crystal  symmetry  system  observed  method  remark  result
orthorhombic ordered Ga0.4Al0.6N  Imm2, #44  under 20 GPa pressure  Ga0.4Al0.6N (alloy, wurtzite, P63mc): band gap 4.72 eV (film, 295 K, optical transmission)  DFT-HSE06  -  calculated bandgap 4.5 eV
monoclinic InAl2Se3  C2/m, #12  -  -  r2SCAN+D3(BJ)  -  volumetric mass density 4.198 g/cm^3; average nearest-neighbor distance 2.462 Å; a-axis length 17.47 Å; lattice parameter b 3.803 Å; lattice constant c 9.979 Å; lattice parameter β (conventional cell) 104.5 degrees
RuPt3Cu2Al6  I4mm  -  -  LAK  doubtful: it includes the strain energy of another functional's geometry  excess enthalpy over a mechanical mixture of P4/mmm Ru2CuAl3 and P4/mmm Pt2CuAl3 -18.81 meV/atom
tetragonal ScRuCo2C  P4/mmm, #123  (001) biaxial strain, ε = -1%  -  PBEsol+SOC  -  net magnetic moment μ 0.2 Bohr magnetons per atom
rhombohedral Ba2AsI  R-3m, #166  -  -  SG4  -  m_e* 0.42 m0
orthorhombic Cd3ZnSeTe3  Pmm2, #25  -  -  DFT-PBEsol  -  B_0 46 GPa
orthorhombic InGa2N2As  Imm2, #44  (001) biaxial strain, ε = -1.5%  -  DFT (LDA)  -  density of states N(E) averaged over approximately E_F ± 0.2 eV 0.187 states/eV per atom; strain energy per atom 3.374 meV/atom; average in-plane stress (tensile positive) -2.223 GPa
tetragonal TaAgZnIn  P4mm, #99  -  -  DFT-HSE06  -  frequency of the lowest Γ-point optical mode (negative values denote imaginary frequencies) 76.24 1/cm
Ti2AlC MAX phase  -  -  -  r2SCAN+SOC  -  average volume per atom 14 A^3/atom
monoclinic Ca4Sn2SeS7  Pm, #6  -  -  SevenNet-0 (machine-learned potential)  -  average volume per atom 24 A^3/atom
monoclinic ordered In0.4Sc0.6N  C2/m, #12  -  -  DFT-HSE06  doubtful: it includes the strain energy of another functional's geometry  formation energy from the elements -1.1 eV per atom
Sr3Sc2O6  I4/mmm  -  -  r2SCAN+D3(BJ)-ATM  doubtful: it includes the strain energy of another functional's geometry  formation energy from the elements -3.4 eV per atom